Computed values

Al₄PAsSb₂ in No. 25 by MS1 -> volume 25.6 Å³ per atom
AlGa₃InAs₂Sb₃ in No. 8, at 3 GPa by PET-MAD-S 1.6 (machine-learned potential) -> volume 26.1 Å³ per atom
MoNbAs₂ in No. 44 by DFT (r2SCAN) -> volume 16.8 Å³ per atom
A15 PtV₃, -0.75% uniaxial strain along [110] by r2SCAN+SOC -> volume 13.6 Å³ per atom; vs experiment: unstrained PtV3 (Pm-3n): volume = 13.95 Å³/atom (diffraction)
SiSSe in No. 12 by rVV10 -> volume 26.3 Å³ per atom
SnAg₅ in No. 189, +1% biaxial strain in the (0001) plane by hybrid DFT (HSE06) -> volume 18.8 Å³ per atom
ZnPS₃ in No. 12 by HSE06+D3(BJ) -> volume 18.9 Å³ per atom
AlBN₂ in No. 8, at 1.5 GPa by r2SCAN+rVV10 -> volume 8.9 Å³ per atom
Cd₅Mg₃C₄ in No. 215 by DFT (LDA) -> volume 14.5 Å³ per atom
Al₂GaNP₂ in No. 44 by vdW-DF2 -> volume 18.0 Å³ per atom
A15-type V₃Ge, +2.4% uniaxial strain along [110] by hybrid DFT (HSE06) -> volume 13.2 Å³ per atom; vs experiment: unstrained V3Ge (Pm-3n): volume = 13.65 Å³/atom (diffraction)
tistarite (Ti₂O₃) by DFT (r2SCAN) -> volume 10.3 Å³ per atom; vs experiment: volume = 10.53 Å³/atom (diffraction)